compound; space group; method; bulk modulus [GPa]; experimental value
LaCaSi2; Pmmn, no. 59; r2SCAN meta-GGA; 64; -
Se16O31; P1, no. 1; r²SCAN+rVV10; 31; -
Ga16Y7Sb; Cm, no. 8; r2SCAN meta-GGA; 71; -
tantalum dioxyfluoride (TaO2F); R32, no. 155; r2SCAN meta-GGA; 107; TaO2F (Pm-3m): bulk modulus = 36 GPa
B-type samaria; -; r2SCAN meta-GGA; 143; bulk modulus = 153 GPa (powder, pressure-volume equation of state)
SnTiO4; Pmma, no. 51; r²SCAN+U; 182; -
Ta3CrAl3Zn5N12; Pc, no. 7; r2SCAN meta-GGA; 170; -
InTlPtPd; Cmcm, no. 63; DFT (PBEsol); 114; -
VAlZn2N4; I-4, no. 82; r2SCAN meta-GGA; 183; -
Sc7O6N2; Fm-3m; r2SCAN meta-GGA; 179; -
WNb11Ga3MnO36; P1, no. 1; r2SCAN meta-GGA; 85; -
Hf2ZrO5S; P21/c; r²SCAN+rVV10; 171; -